MgZn6O7 (#8), Ag atom occupying a Zn lattice site (AgZn) (site 3 of 6), 1 out of 18 | r2SCAN meta-GGA | total spin moment per cell: 1 Bohr magnetons | maximum site-projected spin moment: 0.271 Bohr magnetons
NaAuO2 (#63), neutral vacant Au site (VAu), calculated in a cell of 48 atoms | r2SCAN meta-GGA | calculated largest gap near EF: 1.233 eV | calculated gap between the highest occupied and lowest unoccupied levels: 0.000 eV
Sc6SnGeS4 (C2/m) | r2SCAN meta-GGA | mean bond length at the Ge site for 6-fold coordination: 2.723 Å | mean bond length at the Sn site for 6-fold coordination: 2.848 Å
Al2AsSb (P3m1), neutral As vacancy (site 2 of 2), 32-atom cell, from the pure elements | PET-OMat-S (machine-learned potential) | ΔEf: 3.7 eV
CaInN, (100) film, thickness ≈ 11 Å, indices referred to the ordered cell | HISS | DOS within ~0.2 eV of EF: 0.107 states/eV per atom
Ta3Ni2 (I4/mmm), (110) surface, 6.7 Å film | r2SCAN+rVV10 | E_vac − EF: 4.7 eV
Sr3Pt4Al4 (#121), neutral Pt self-interstitial (Pt_i), calculated in a cell of 33 atoms | r2SCAN meta-GGA | DOS within ~0.4 eV of EF: 0.424 states/eV per atom
RbKAg2Te2(11-20) surface (#164), 11.8 Å thin film | MACE-MPA-0 (machine-learned potential) | surface formation energy: 0.3 J m-2
Ru2Si (#62) | r2SCAN meta-GGA | formation energy: -0.4 eV per atom
Mn3FeNi2 (#123) | PET-OMat-S (machine-learned potential) | elastic stiffness c44: 95.00 GPa | ν (Hill average): 0.308
Au6InSb (#187) | MACE-MPA-0 (machine-learned potential) | arithmetic mean of the Voigt and Reuss shear moduli: 6.18 GPa | VRH-averaged elastic modulus E: 18.16 GPa | elastic stiffness c11: 113.1 GPa | elastic stiffness c12: 97.19 GPa | elastic stiffness c13: 98.24 GPa | elastic stiffness c33: 97.82 GPa
A15 Ta3Pt | PET-OMAD-S (machine-learned potential) | formation energy: -0.4 eV per atom
Sr4Al3Ga3 (#38) | r2SCAN meta-GGA | calculated VBM–CBM gap: 0.0 eV
PbSe2 (I4/mcm) | r2SCAN meta-GGA | unit-cell edge length a: 6.477 Å | unit-cell parameter c: 7.805 Å; vs measured: a = 6.427, c = 7.703 Å (powder X-ray diffraction)
FePd6Au5 (Cmmm), (010) surface, 11.9 Å film | EAM (force field) | surface formation energy: 1.3 J m-2
Na2TlPS4 (I-42m), (100) surface, 7.0 Å film | HSE06 hybrid DFT | EA: 3.0 eV
Pt2S2SeTe (#156), Sb atom occupying a Te lattice site (SbTe) (site 2 of 2), 1 out of 6 | MS1 | DOS within ~0.4 eV of EF: 0.173 states/eV per atom
Sr3Al2Ge4 (C2/m), Zn substituting for Al, 1 in 6 | DFT (PBEsol) | ΔE_sub: 0.2 eV
Ba3MgLa3Se8 (R-3m) | HSE03 | DOS within ~0.4 eV of EF: 0.230 states/eV per atom
MnRu5Al4 (#123) | DFT (PBEsol) | wavenumber of the lowest-lying optical phonon at the Brillouin zone centre (negative if imaginary): 86.79 cm^-1
MnCoTe2 (#115), sheet, 2-layer | HSE06 hybrid DFT | calculated VBM–CBM gap: 0.0 eV
Co3IrIn8 (#89) | MACE-MPA-0 (machine-learned potential) | S-wave velocity of the polycrystalline material: 2.115 km s⁻¹ | θD^el: 260.2 K
Cs2AgAuF6 (#139) | HSE06 hybrid DFT | hole effective mass (harmonic mean over directions): 1.583 mₑ
Ca5AuZn4 (P4/mmm), (110) surface, 10.2 Å film | SG4 | E_vac − EF: 2.9 eV